At the r2SCAN level, tetragonal Rb2NaLuF6 (space group I4/m) (remark: without LO-TO splitting) shows a top zone-centre optical mode of 510 cm⁻¹.
At the MACE-MPA-0 (machine-learned potential) level, tetragonal Ti5Cu (space group P4/mmm) (remark: without LO-TO splitting) shows a top zone-centre optical mode of 232 cm⁻¹.
At the r2SCAN level, Ga7P4As3 (space group R3m) (on the lattice of Al7P4As3) (remark: without LO-TO splitting) shows a top zone-centre optical mode of 378 cm⁻¹.
At the PBEsol level, tetragonal LaPtIrP2 (space group I-4m2) (remark: without LO-TO splitting) shows a top zone-centre optical mode of 319 cm⁻¹.
According to r2SCAN, tetragonal Al3BN2P2 (space group P-4m2) (remark: without LO-TO splitting) has a top zone-centre optical mode of 730 cm⁻¹.
According to r2SCAN, Cu2Sb-type MnAlGe (space group P4/nmm) (remark: without LO-TO splitting) has a top zone-centre optical mode of 344 cm⁻¹.
According to HSE06, IrRhCdPb (space group F-43m) (on the lattice of IrRhCdGa) (remark: without LO-TO splitting) has a top zone-centre optical mode of 219 cm⁻¹.
According to r2SCAN, tetragonal Ti3NbPd2 (space group P4/mmm) (remark: without LO-TO splitting) has a top zone-centre optical mode of 273 cm⁻¹.
According to SevenNet-0 (machine-learned potential), NbNi4Ga (space group C2/m) (remark: without LO-TO splitting) has a top zone-centre optical mode of 247 cm⁻¹.
According to r2SCAN, trigonal ordered Hg0.25Zn0.75Se0.75Te0.25 (space group P3m1) (remark: without LO-TO splitting) has a top zone-centre optical mode of 223 cm⁻¹.
According to r2SCAN, tetragonal TiZn (space group P4/nmm) (with the lattice vectors of TiAg) (remark: without LO-TO splitting) has a top zone-centre optical mode of 227 cm⁻¹.
In experiments on SnS2 (P-3m1), the highest zone-centre phonon is 339 cm⁻¹ (single crystal, room-temperature far-infrared reflectivity). According to SevenNet-0 (machine-learned potential), SnS2 (space group P21) (remark: without LO-TO splitting) has a top zone-centre optical mode of 348 cm⁻¹.
Experimentally, unstrained Ga2S3 (Cc) has a highest zone-centre phonon of 411 cm⁻¹ (powder, infrared spectroscopy). According to PBEsol, hexagonal Ga2S3 (space group P6_1) (+2% (11-20) biaxial strain) (remark: without LO-TO splitting) has a top zone-centre optical mode of 392 cm⁻¹.
According to r2SCAN, Na2LaBiTeS3 (space group Pm) (+1% uniaxial strain along [001]) (remark: without LO-TO splitting) has a top zone-centre optical mode of 246 cm⁻¹.
According to r2SCAN, AlB2N3 (space group I-4m2) (at 3 GPa) (remark: without LO-TO splitting) has a top zone-centre optical mode of 1137 cm⁻¹.
According to HSE06, tetragonal WRu2Ge (space group P4/mmm) (remark: without LO-TO splitting) has a top zone-centre optical mode of 239 cm⁻¹.
According to LDA, SnSi3 (space group Pmmn) (-2.25% biaxial strain in the (010) plane) (remark: without LO-TO splitting) has a top zone-centre optical mode of 502 cm⁻¹.
At the PBEsol level, Ca2Pd3As (space group R-3m) (remark: without LO-TO splitting) shows a top zone-centre optical mode of 244 cm⁻¹.
At the PBEsol level, tetragonal KGaSe2 (space group I4/mcm) (with the lattice vectors of KGaPo2) (remark: without LO-TO splitting) shows a top zone-centre optical mode of 233 cm⁻¹.
According to r2SCAN, tetragonal Fr2K2OBr2 (space group I4/mmm) (remark: without LO-TO splitting) has a top zone-centre optical mode of 246 cm⁻¹.
According to PBEsol+D3(BJ), rhombohedral LuFClI (space group R3m) (remark: without LO-TO splitting) has a top zone-centre optical mode of 381 cm⁻¹.
At the SevenNet-l3i5 (machine-learned potential) level, rhombohedral Pb5Sn3 (space group R3m) (remark: without LO-TO splitting) shows a top zone-centre optical mode of 131 cm⁻¹.
At the MACE-MPA-0 (machine-learned potential) level, hexagonal ordered CaCuAs0.5Sb0.5 (space group P-6m2) (-1.2% (10-10) biaxial strain) (remark: without LO-TO splitting) shows a top zone-centre optical mode of 224 cm⁻¹.
According to PBEsol, orthorhombic Ta3MoSi2 (space group Fmm2) (remark: without LO-TO splitting) has a top zone-centre optical mode of 444 cm⁻¹.